DFT results

* Mo₂WHf₂C₅ (R-3m, No. 166): PET-OMat-S (machine-learned potential) formation energy -0.33 eV/atom
* TiAl₂PbO₆ (I-42m, No. 121): GGA-PBEsol volume 10.0 Å³/atom
* Be₂RbBO₃F₂ (R32, No. 155), uniaxially strained by -3% along [0001]: LDA calculated smallest direct gap 6.002 eV; vs measured: unstrained Be2RbBO3F2 (R32): optical gap 8.18 eV (UV absorption edge)
* RbO4Cl (F-43m): PET-OMat-S (machine-learned potential) lowest optical phonon at the zone centre (negative if imaginary) -42.71 cm⁻¹
* cubic perovskite KSnI3 (Pm-3m), at 4 GPa: GGA-PBEsol volume 39.4 Å³/atom
* Mn2Cu3 (C2/m), +3% biaxial strain in the (001) plane: LDA density of states within about 0.2 eV of the Fermi level 0.764 states/eV per atom, spin polarisation near the Fermi level -19.57 %, largest spin moment on one atom 3.066 μB
* Ge5Si3 (P3m1), at 2 GPa: HSE06 calculated smallest direct gap 1.005 eV
* monazite-type BiPO4 (P21/c): B3LYP calculated band gap 5.72 eV; vs measured: band gap 4.49 eV (powder, diffuse reflectance)
* Ti₂LuScO₆ (P-3m1, No. 164), +1.6% (10-10) biaxial strain: GGA-PBE volume 12.3 Å³/atom
* Hf2Zr5CN6 (Cm): r²SCAN calculated band gap 0.00 eV
* Na3OCl (Pm-3m), +2% biaxial strain in the (001) plane: HSE06 calculated smallest direct gap 3.631 eV
* AlBi₂ScO₆ (R3, No. 146): GGA-PBE mean electron effective mass 1.08 m_e
* sodium bromide (Fm-3m, No. 225), using the AgBr cell parameters: r²SCAN calculated band gap 5.30 eV; vs measured: unstrained NaBr (Fm-3m): band gap 7.4 eV
* Cu₅Pt (Cmmm, No. 65), uniaxially strained by +2% along [001]: rev-vdW-DF2 density of states within about 0.2 eV of the Fermi level 0.319 states/eV per atom
* GeSi₂N₄ (P2₁/m, No. 11): GGA-PBE volume 11.4 Å³/atom
* 3R-silver nickelate (R-3m, No. 166), uniaxially strained by -1.6% along [11-20]: GGA-PBE net magnetic moment 0.23 μB/atom